DFT results

## TiCrP [P-62m, no. 189], at p = 5 GPa
DFT-r2SCAN results
cell volume per atom: 12.4 Å³ per atom
experiment: TiCrP (P-62m) at ambient pressure: volume = 12.96 Å³/atom (diffraction)